Calculated properties

formula  symmetry  system  functional  result  lab value
SrAlSiH  P3m1  -  DFT-HSE06  length of lattice vector a 4.213 Å; cell length c 4.951 Å; D<sub>calc</sub> 3.135 g/cm^3; mean nearest-neighbour (NN) spacing 2.113 Å; minimum nearest-neighbour distance 1.742 Å  a = 4.214, c = 4.952 Å (powder)
Be3Zn4Te7  R3m  Bi substituting for Te (site 5 of 7), 3.57% Bi  DFT-r2SCAN  length of lattice vector a 4.193 Å; cell length c 72.02 Å; doped-site bond distance d<sub>avg</sub>, averaged over the 4 nearest neighbours 2.556 Å; lattice volume change on a per-atom basis 0.255 %  -
Ca<sub>2</sub>CuO<sub>3</sub> (calcium copper oxide)  No. 71  H substitutional on O (next to 1 Cu), 6.67% H  DFT-r2SCAN  length of lattice vector a 3.240 Å; b-axis lattice constant 3.816 Å; cell length c 12.11 Å; mean dopant–nearest-neighbour distance 1.742 Å; lattice volume change on a per-atom basis 0.665 %  -
CaYSe<sub>2</sub>F  No. 129  -  DFT-r2SCAN  length of lattice vector a 4.003 Å; cell length c 14.22 Å; D<sub>calc</sub> 4.460 g/cm^3; mean nearest-neighbour (NN) spacing 2.565 Å; minimum nearest-neighbour distance 2.365 Å  -
InGa<sub>6</sub>P<sub>7</sub> (indium gallium phosphide)  No. 160  Zn substitutional on Ga (site 1 of 6), 1 in 18  DFT-r2SCAN  length of lattice vector a 3.895 Å; cell length c 66.99 Å; doped-site bond distance d<sub>avg</sub>, averaged over the 4 nearest neighbours 2.357 Å; lattice volume change on a per-atom basis -0.225 %  -
Co4Ni3Ag  P-4m2  -  DFT-r2SCAN  length of lattice vector a 3.623 Å; cell length c 6.990 Å  -
Sr<sub>2</sub>Pt<sub>3</sub>ZnGe<sub>4</sub> (strontium platinum zinc germanide)  No. 21  Si substitutional on Ge (site 3 of 3), 1 in 12  DFT-r2SCAN  length of lattice vector a 6.229 Å; b-axis lattice constant 6.212 Å; cell length c 10.16 Å; doped-site bond distance d<sub>avg</sub>, averaged over the 5 nearest neighbours 2.455 Å; lattice volume change on a per-atom basis -0.457 %  -
Sc-Zr compound Sc<sub>3</sub>Zr  No. 187  -  DFT-r2SCAN  length of lattice vector a 3.306 Å; cell length c 10.34 Å  -
Ga7P3As2Sb2  Cm  -  DFT-r2SCAN  length of lattice vector a 17.57 Å; b-axis lattice constant 4.037 Å; cell length c 9.880 Å; angle between the a and c axes of the conventional cell 112.1 °  -
La-Fe compound La<sub>2</sub>Fe<sub>3</sub>  No. 164  Ru substitutional on Fe (6-fold site), 1 in 18  DFT-r2SCAN  length of lattice vector a 4.149 Å; cell length c 8.193 Å; doped-site bond distance d<sub>avg</sub>, averaged over the 6 nearest neighbours 2.484 Å; lattice volume change on a per-atom basis 1.322 %  -
Zr2Ni2P3  P-1  Pd substituting for Ni (site 1 of 2), 1 in 8  DFT-r2SCAN  length of lattice vector a 3.678 Å; b-axis lattice constant 7.017 Å; cell length c 8.830 Å; doped-site bond distance d<sub>avg</sub>, averaged over the 4 nearest neighbours 2.343 Å; lattice volume change on a per-atom basis 1.470 %  -
ordered Ga<sub>0.75</sub>Al<sub>0.25</sub>As  No. 25  -  DFT-PBEsol  length of lattice vector a 4.026 Å; b-axis lattice constant 8.053 Å; cell length c 5.677 Å  -